- Ta5W3 intermetallic [P4/mmm]: r²SCAN+rVV10 volume 17.0 A^3/atom
- Hf3Ni4Ge2As2 [Immm], no spin: r²SCAN+rVV10 volume 14.6 A^3/atom
- 8-manganese tetraphosphide [C2/c]: r2SCAN volume 14.4 A^3/atom; vs measured: MnP4 (P-1): volume = 14.61 Å³/atom (diffraction)
- Ba2Ag2Sn [C2/c]: r2SCAN volume 30.9 A^3/atom